Computed values

rhombohedral bismuth selenide in R-3m, +1.2% uniaxial strain parallel to [11-20]; r²SCAN+D3(BJ) (remark: without LO-TO splitting); highest zone-center phonon frequency 182 cm-1; vs experiment: unstrained Bi2Se3 (R-3m): highest zone-centre phonon 174.5 cm⁻¹ (single crystal, Raman scattering)
orthorhombic vanadium germanide (V5Ge) in Cmmm; r2SCAN; density of states within about 0.2 eV of the Fermi level 0.817 states/eV per atom